VMoN₂ (space group P3m1), -0.5% biaxial strain in the (0001) plane by DFT (PBEsol) => out-of-plane strain ε_⊥ for the (0001) orientation 0.256 %
orthorhombic GeS, +3% biaxial strain in the (100) plane by DFT (PBEsol) (remark: doubtful) => directionally averaged hole effective mass (harmonic mean) 0.525 m₀; vs expt.: unstrained GeS (orthorhombic layered, Pnma): hole mass 1.59 m_e (along b, 77 K, ARPES)
ordered Si₂.₅Ge₀.₅N₄ (space group Pm), +1% biaxial strain in the (001) plane by DFT (PBE) => longest Si bond length in the first coordination shell 1.778 Å, out-of-plane strain ε_⊥ for the (001) orientation -0.713 %
RuCo₂Ni₂Si₁₀ (space group I4mm), at 12 GPa by MACE-MPA-0 (machine-learned potential) => atomic volume 12.8 Å3/atom